DFT results

* trigonal Cd₃Hg₃S₂Se₄ in P3m1: PBEsol cell volume per atom 27.5 Å³ per atom
* A15 V₃Sn, under biaxial strain of -1.5% in the (111) plane, other dimensions fixed: r²SCAN (remark: doubtful: the average over energy may be far from the value at the Fermi level itself, and can even change the other way) N(E) within ~0.2 eV of EF 1.406 states/eV per atom
* La2ZnPtO6 in C2/m: HSE06 (remark: doubtful) CBM effective mass 1.04 m_0
* orthorhombic In₆TaVO₈ in Pmm2, ε_biax = +1.6% in the (001) plane: r²SCAN cell volume per atom 19.4 Å³ per atom
* TaWRh4Ni2 in C2: r²SCAN density 13.73 g cm⁻³, nearest-neighbor distance averaged over all atoms 2.620 angstrom, a-axis length 10.14 angstrom, b lattice parameter 9.311 angstrom, lattice constant c 6.907 angstrom, β (conventional cell) 96.15 °
* CrPt4Cu3 in I4/mmm: PBEsol cell volume per atom 13.4 Å³ per atom
* monoclinic Sr₂GaSiN in P2₁/m: HSE06 (remark: doubtful: it includes the strain energy of another functional's geometry) formation energy -0.62 eV/atom
* BiVCl6 in R-3, +2% uniaxial strain along [0001]: r²SCAN N(E) within ~0.2 eV of EF 0.755 states/eV per atom, DOS spin polarization near EF 100 %, highest spin moment of any atom 1.938 Bohr magnetons, uniaxial stress (tension positive) 0.998 GPa
* Li9BiSb2 in Immm, -0.75% biaxial strain in the (001) plane: HSE06 a-axis length 4.613 angstrom, b lattice parameter 6.504 angstrom, lattice constant c 13.95 angstrom, density 4.086 g cm⁻³, nearest-neighbor distance averaged over all atoms 2.812 angstrom, d_min(Li–first shell) 2.801 angstrom
* monoclinic SbSe₂ in C2/m, initialized in the C2 phase: LDA (remark: doubtful: it includes the strain energy of another functional's geometry) ΔE relative to C2/m 0.06 meV/atom
* rhombohedral AuAg in R3̄m: r²SCAN cell volume per atom 17.4 Å³ per atom
* hexagonal TiCrP in P6̄2m, ε_biax = +1.6% in the (0001) plane: optB88-vdW N(E) within ~0.2 eV of EF 0.544 states/eV per atom
* Ti4MoGeSi2 in Cmcm: PBEsol cell volume per atom 14.6 Å³ per atom
* UAl2 in Fd-3m, +1.6% uniaxial strain along [001]: r2SCAN+SOC calculated band gap Eg 0.00 eV [measured: unstrained UAl2 (Fd-3m): band gap 0 eV (a metal, no gap)]
* In2AlTeSe2 in Cm, -3% biaxial strain in the (001) plane: HSE06+D3 a-axis length 20.33 angstrom, b lattice parameter 3.905 angstrom, lattice constant c 9.165 angstrom, density 5.125 g cm⁻³, nearest-neighbor distance averaged over all atoms 2.585 angstrom, d_min(In–first shell) 2.590 angstrom
* orthorhombic LaTiO₃ in Imma: PBEsol density 6.508 g cm⁻³, nearest-neighbor distance averaged over all atoms 2.073 angstrom, a-axis length 5.529 angstrom, b lattice parameter 7.774 angstrom, lattice constant c 5.574 angstrom, average nearest-neighbor distance at the 6-coordinate Ti site 1.984 angstrom
* rhombohedral Mo₃Te₄ in R3̄, -2% uniaxial deformation along [0001]: PBEsol cell volume per atom 24.6 Å³ per atom [measured: unstrained Mo3Te4 (R-3): volume 24.94 Å³/atom (293 K, diffraction)]
* monoclinic C₁₂H₁₂S₄ in P2₁/c, pressurized to 6 GPa: LDA reciprocal of the direction-averaged inverse hole effective mass 0.490 m_0
* trigonal PbHg₃SSe₃ in P3m1, ε_biax = -3% in the (0001) plane: HSE06 a-axis length 4.211 angstrom, lattice constant c 15.53 angstrom, density 7.504 g cm⁻³, nearest-neighbor distance averaged over all atoms 2.644 angstrom, d_min(Pb–first shell) 2.859 angstrom, distance from lead to the furthest atom in its first coordination sphere 3.120 angstrom
* Al2Si2O7 in P21/m: SevenNet-0 (machine-learned potential) shear modulus (VRH average) 71.39 GPa, Hill-averaged Young's modulus 175.2 GPa, Poisson's ratio (Hill) 0.227, longitudinal wave velocity of the polycrystalline aggregate 7.979 km s⁻¹, S-wave velocity of the polycrystalline material 4.741 km s⁻¹, Debye temperature (elastic) 712.5 K
* cubic GaPbBi₂ in Fm3̄m: AM05 (remark: doubtful) N(E) within ~0.2 eV of EF 0.659 states/eV per atom, average Fermi velocity 9.361 10⁵ m/s
* monoclinic VOI in P2/c: rVV10 net spin moment 0.00 Bohr magnetons per atom
* YH3 in Pmmn: DD-r2SCANH calculated band gap Eg 1.61 eV [measured: YH3 (P-3c1): band gap 2.45 eV]
* rhombohedral Co₄Sn in R3̄m: r²SCAN N(E) within ~0.2 eV of EF 0.910 states/eV per atom, DOS spin polarization near EF -68.21 %, elastic stiffness coefficient c11 147.8 GPa, elastic stiffness coefficient c12 153.9 GPa, elastic stiffness coefficient c13 98.63 GPa, elastic stiffness coefficient c33 235.2 GPa